First-principles data

crystal & symmetry & system & measured & theory & remark & result \\
\hline
CrW$_{4}$ & R$\bar{3}$m & -3% biaxial strain in the (11-20) plane & - & r2SCAN & - & calculated E$_{gap}$ 0.00 eV \\
Pb$_{3}$CdO$_{4}$ & P4mm & on the lattice of CdSn3O4 & - & PBEsol+D3(BJ) & - & calculated E$_{gap}$ 0.82 eV \\
AlB$_{5}$P$_{6}$ & Pm & - & - & rev-vdW-DF2 & doubtful & m$_{e}$* 0.31 m0 \\
AlBaSiH & P3m1 & +3% biaxial strain in the (10-10) plane & - & PET-OMAD-S+D3(BJ) (machine-learned potential) & - & strain energy per atom 10.34 meV/atom; mean in-plane normal stress in the tension-positive convention 2.682 GPa \\
Sn$_{3}$Cu$_{12}$Sb & Pmm2 & +0.75% biaxial strain in the (001) plane & - & r2SCAN & doubtful & strain energy per atom 0.569 meV/atom \\
hexagonal GaP & - & - & GaP (F-43m): volume = 20.24 Å³/atom (diffraction) & PBEsol & - & cell volume per atom 20.6 Å^3/atom \\
MoS$_{2}$ & - & two-dimensional (2D) nanosheet, +2% biaxial strain in its plane & - & LAK & doubtful: the differences between the cells may be largely numerical noise or rounding; without LO-TO splitting & maximum zone-center phonon frequency (no LO-TO splitting) 454 1/cm \\
VNbTa$_{2}$C$_{3}$ & R3m & at 10 GPa & - & PBE & - & mean density of states in a window of roughly ±0.2 eV centred on E$_{F}$ 0.434 states/eV per atom \\